Simulation summary

Mo3O8Zn2 (R3m, No. 160)
functional: r²SCAN
volume per atom: 11.6 Å³ per atom
measured: Mo3O8Zn2 (P63mc): volume = 10.94 Å³/atom (diffraction)

Au9Dy4In3 (Pm-3m, No. 221), no spin
functional: GGA-PBE
G-modulus: 20 GPa
modulus of elasticity: 56 GPa

La2O2I (P4/nmm)
functional: r²SCAN+rVV10
mass density: 5.51 g/cm³
energy relative to competing phases: 23 meV per atom
cohesive energy per atom: 6.21 eV atom⁻¹
DOS at E_F: 0.24 per eV per atom

AlH6KMg (I4/mmm, No. 139)
functional: r²SCAN
magnetic moment: 0.00 Bohr magnetons per atom